| compound | space group | case | theory | remark | result | measured |
|---|---|---|---|---|---|---|
| PbSSeSn | Pmm2, No. 25 | - | r2SCAN+rVV10 | - | volume 26.1 Å³/atom | - |
| As₄Pd₄Zr₃ | I4̄2m, No. 121 | - | r2SCAN | - | hole mass (harmonic mean over directions) 0.316 m_e | - |
| CN | Pnnm, No. 58 | at 8 GPa | LDA | doubtful: the k-points may have missed a band edge, or a crossing of bands | mean electron effective mass 1.03 m_e | - |
| Ba2SrGaO | P4/mmm | - | PBEsol | - | volume 29.1 Å³/atom | - |
| B₂Ba₂MnO₆ | C2/m, No. 12 | spins ferromagnetic | r2SCAN | doubtful | hole mass (harmonic mean over directions) 1.898 m_e | - |
| HfLi₄Na₄O₈Sn | P1̄, No. 2 | - | LAK | - | theoretical band gap 3.26 eV | - |
| AlMg₂Si₂ | Immm, No. 71 | - | N12-SX | - | theoretical band gap 0.00 eV | - |
| As₂Sr₃ | Immm, No. 71 | - | RPA@r2SCAN | doubtful: it includes the strain energy of another functional's geometry | energy relative to the P-3m1 structure 95.69 meV/atom | - |
| Ge7Si | P-43m | - | r2SCAN | - | theoretical band gap 0.48 eV | - |
| In5GaAs3Sb3 | Pmm2 | +0.75% biaxial strain in the (100) plane | r2SCAN | - | volume 31.1 Å³/atom | - |
| IrMn₃N | Pm3̄m, No. 221 | - | PET-OMat-S (machine-learned potential) | not the ground state | volume 11.5 Å³/atom | volume 11.98 Å³/atom (diffraction) |
| HfSi₈Zr₃ | P1̄, No. 2 | - | r2SCAN | - | formation energy -0.64 eV/atom | - |
| MnO₈V₃Zn₂ | R3̄m, No. 166 | +1.5% biaxial strain in the (0001) plane | HSE06 | - | theoretical band gap 0.00 eV | - |
| Al₂GaIn₃Sb₆ | C222, No. 21 | - | r2SCAN | - | formation energy -0.24 eV/atom | - |
| Mg₂Ni₃Si | R3̄m, No. 166 | -2% uniaxial strain along [0001] | PBEsol | - | volume 12.8 Å³/atom | - |
| Cd₃S₃Se₂TeZn₃ | Cm, No. 8 | - | r2SCAN | - | lattice constant a 17.99 Å; lattice constant b 4.129 Å; lattice constant c 8.270 Å; density 5.086 g/cm³; mean distance to the nearest neighbour 2.439 Å; β of the conventional cell 103.4 ° | - |
| Nb₂Ru₃ | I4/mmm, No. 139 | - | LDA | doubtful: it includes the strain energy of another functional's geometry | formation energy -0.07 eV/atom | - |
| Al₁₅La₃O₃₇Zr₅ | Cc, No. 9 | - | r2SCAN+D3(BJ) | doubtful: the cell isn't fully relaxed | mean electron effective mass 5.55 m_e | - |
| K2CdGe | Cmcm | at 2 GPa | HSE06 | - | theoretical smallest direct gap 0.664 eV | - |
| Bi₄CaCs₄Mg₂Sr | Ama2, No. 40 | - | SevenNet-0 (machine-learned potential) | doubtful: it relaxed to a cell whose proportions differ from the given one's by over 8% | volume 44.5 Å³/atom | - |
| MoPt5Cu4 | P4/mmm | - | EAM (force field) | without LO-TO splitting | highest zone-center phonon frequency 234 cm-1 | - |
| AgS₂V | R3m, No. 160 | on the lattice of NaVS2 | SCAN | - | net magnetic moment 0.50 μB/atom | - |
| C₇H₇NO₃S | P1̄, No. 2 | - | B3PW91 | - | theoretical band gap 3.30 eV | - |
| Ni2AuZn | I4/mmm | - | HSE06 | doubtful: the average over energy may be far from the value at the Fermi level itself, and can even change the other way | density of states within about 0.2 eV of the Fermi level 0.342 states/eV per atom | - |